First-principles data

CsCl-type LiAu [Pm-3m] was studied in r2SCAN, where its DOS within ~0.2 eV of EF equals 0.216 states/eV per atom.
ZrSi3C2Ge2 [P3m1, #156] (external pressure of 15 GPa) was studied in r2SCAN, where its DOS within ~0.2 eV of EF equals 0.263 states/eV per atom.
Within LDA, MoCoSi [F-43m] is found to have a DOS within ~0.2 eV of EF of 1.552 states/eV per atom, an avg. Fermi velocity vF of 1.750 10⁵ m/s and a maximum atom-resolved spin moment of 0.000 μ_B.
Within AM05, Ti2V2Si3Pd [Pm, #6] is found to have a DOS within ~0.2 eV of EF of 0.739 states/eV per atom.
Within LDA, ErNiBi [F-43m, #216] (cell parameters taken from ScNiBi) (remark: doubtful) is found to have a DOS within ~0.2 eV of EF of 5.560 states/eV per atom and a spin polarisation near the Fermi level of -97.49 %.
Within LDA, IrCo2 [P-3m1] (-0.8% biaxial strain in the (0001) plane) is found to have a DOS within ~0.2 eV of EF of 0.994 states/eV per atom, a spin polarisation near the Fermi level of -14.81 % and a maximum atom-resolved spin moment of 1.573 μ_B.
Within vdW-DF-cx, PdGeO2 [R-3m] (+2.4% biaxial strain in the (0001) plane) is found to have a DOS within ~0.2 eV of EF of 0.586 states/eV per atom and an avg. Fermi velocity vF of 2.736 10⁵ m/s.
Within LDA, nickel trialuminide [R-3m, #166] is found to have a DOS within ~0.2 eV of EF of 0.313 states/eV per atom and an avg. Fermi velocity vF of 6.927 10⁵ m/s.
HfWNbN3 [Imm2, #44] was studied in PBEsol, where its DOS within ~0.2 eV of EF equals 0.395 states/eV per atom.
Within PBEsol, LiFeP [P4/nmm, #129] (uniaxial [001] strain of -1.5%) is found to have a DOS within ~0.2 eV of EF of 0.515 states/eV per atom, an E_strain of 1.056 meV/atom and an applied uniaxial stress (σ > 0 for tension) of -1.688 GPa.
L12 Pt3Ga [Pm-3m, #221] (uniaxial [001] strain of +4.5%) was studied in revTPSS, where its DOS within ~0.2 eV of EF equals 0.676 states/eV per atom, its avg. Fermi velocity vF equals 3.476 10⁵ m/s and its applied uniaxial stress (σ > 0 for tension) equals 9.616 GPa.
Li6CS [P-6m2] (-1.5% biaxial strain in the (0001) plane) was studied in PBEsol, where its DOS within ~0.2 eV of EF equals 0.110 states/eV per atom.
Within LDA, Ge5Si2C [P3m1, #156] (-0.5% isotropic strain within the (0001) plane) is found to have a DOS within ~0.2 eV of EF of 0.087 states/eV per atom, an E_strain of 0.688 meV/atom and an average in-plane stress (σxx + σyy)/2 (tensile > 0) of -1.029 GPa.
L12 FePt3 [Pm-3m, #221] (cell parameters taken from VPt3) was studied in r2SCAN, where its DOS within ~0.2 eV of EF equals 0.741 states/eV per atom, its avg. Fermi velocity vF equals 4.245 10⁵ m/s, its spin polarisation near the Fermi level equals -23.59 % and its maximum atom-resolved spin moment equals 3.522 μ_B. Measurements on unstrained FePt3 (Pm-3m) find an ordered moment of 3.3 μB (for Fe, neutron diffraction).
HfSi3N4 [P4/mmm, #123] was studied in rSCAN, where its DOS within ~0.2 eV of EF equals 0.335 states/eV per atom.
Within PBE, TaNb2VN4 [R3m, #160] is found to have a DOS within ~0.2 eV of EF of 0.609 states/eV per atom.
Mn3Ir [P63/mmc] was studied in r2SCAN, where its DOS within ~0.2 eV of EF equals 1.054 states/eV per atom.
GaPSe3 [R-3, #148] was studied in rev-vdW-DF2, where its DOS within ~0.2 eV of EF equals 0.432 states/eV per atom.
WMoN2 [P3m1] (+5.4% shear strain between [11-20] and [1-100]) was studied in rev-vdW-DF2, where its DOS within ~0.2 eV of EF equals 0.363 states/eV per atom.
CoPtPd2Si4 [Pm] (+3% uniaxial strain along [010]) was studied in r2SCAN, where its DOS within ~0.2 eV of EF equals 0.239 states/eV per atom.
Zr3N2 [R-3c, #167] (-1% isotropic strain within the (10-10) plane) was studied in PBE, where its DOS within ~0.2 eV of EF equals 0.407 states/eV per atom.
LaNi2P2 [I4/mmm] (-2% uniaxial strain along [110]) was studied in PBE, where its DOS within ~0.2 eV of EF equals 0.403 states/eV per atom, its E_strain equals 3.374 meV/atom and its applied uniaxial stress (σ > 0 for tension) equals -3.483 GPa.
Within LDA, FeIrNi2 [Fm-3m] (remark: doubtful: a missing or small moment may come from starting with too little spin, or none) is found to have a DOS within ~0.2 eV of EF of 1.318 states/eV per atom and an avg. Fermi velocity vF of 3.199 10⁵ m/s.
Within PBE+D3(BJ), InNbS4 [P-6m2, #187] (uniaxial [11-20] strain of +2%) is found to have a DOS within ~0.2 eV of EF of 1.008 states/eV per atom, an E_strain of 1.673 meV/atom and an applied uniaxial stress (σ > 0 for tension) of 1.341 GPa.